| formula | symmetry | case | functional | computed energy gap [eV] | measured |
|---|---|---|---|---|---|
| Ga3LaSc2 | P4/mmm, tetragonal | +1.6% biaxial strain parallel to (001), zero out-of-plane strain | HISS | 0.0 | - |
| ordered CaAl0.5Ga0.5SbO5 | C2, monoclinic | - | HSE06 hybrid DFT | 4.6 | - |
| Au3PS4 | I-42m, tetragonal | - | r²SCAN+D4 | 0.0 | - |
| post-perovskite magnesium metagermanate | - | - | DFT-LDA | 2.8 | MgGeO3 (Pbca): optical gap = 5.68 eV (polycrystal, 295 K, diffuse reflectance) |
| CuPd3 | P4/mmm, tetragonal | - | r2SCAN meta-GGA | 0.0 | - |
| Al2GaP2Sb | I-4m2, tetragonal | at a pressure of 1 GPa | r2SCAN meta-GGA | 1.3 | - |
| Al3O6Sc | P-6m2, hexagonal | lattice fixed to that of ScGa3O6 | HSE12 | 4.7 | - |
| MoN (molybdenum mononitride) | R3m, rhombohedral | - | HSE06 hybrid DFT | 0.0 | MoN (P63mc): band gap = 0 eV (a metal, no gap) |
| ScNbO4 (scandium niobate) | I41/amd, tetragonal | - | r²SCAN0 | 6.3 | ScNbO4 (monoclinic wolframite-type, P2/c): band gap = 4.8 eV (powder, UV-vis diffuse reflectance) |
| BaSbSi | P-6m2, hexagonal | lattice fixed to that of BaGeSi | r2SCAN meta-GGA | 0.0 | - |
| wurtzite indium arsenide | P63mc, hexagonal | - | HISS | 0.9 | InAs (wurtzite, P63mc): band gap = 0.48 eV (nanostructure, 10 K, polarized photocurrent spectroscopy) |
| Se6Sn2Ti | C2/m, monoclinic | ε_[010] = -3.6%, uniaxial | r²SCAN+D3(BJ) | 0.0 | - |
| HfS6Zr2 | C2/m, monoclinic | - | DD-r²SCANH | 1.9 | - |
| YInO3 (yttrium indium oxide) | R3c, rhombohedral | - | HSEsol | 4.3 | YInO3 (P63cm): band gap = 3.8 eV (powder, diffuse reflectance edge) |
| NbRu2 | P63/mmc | - | r²SCAN-L | 0.0 | - |
| MoNbW4 | Amm2, orthorhombic | - | optB86b-vdW | 0.0 | - |
| Rh3In2S2 | R-3m | - | HSE06 hybrid DFT | 0.0 | - |
| B1 aluminum nitride | - | ε_[111] = -1.6%, uniaxial | r2SCAN meta-GGA | 5.4 | unstrained AlN (P63mc): band gap = 5.9 eV |
| Cs6H4IBr | C2/m | - | HSE06 hybrid DFT | 3.7 | - |
| BiIn2O6Sb | Pmn21, orthorhombic | ε_[001] = +2%, uniaxial | SCAN+rVV10 | 2.3 | - |
| RuIrGeSi | P4mm | - | HSE06 hybrid DFT | 0.0 | - |
| Al6AuBa2Cu | R-3m, rhombohedral | - | HISS | 0.0 | - |
| sudovikovite (platinum diselenide) | - | lattice fixed to that of CrSe2 | HSE06 hybrid DFT | 0.7 | PtSe2 (1T, P-3m1): band gap = 0.62 eV (film, bilayer, scanning tunneling spectroscopy) |
| PdNi2Al | P4/mmm | - | AM05+SOC | 0.0 | - |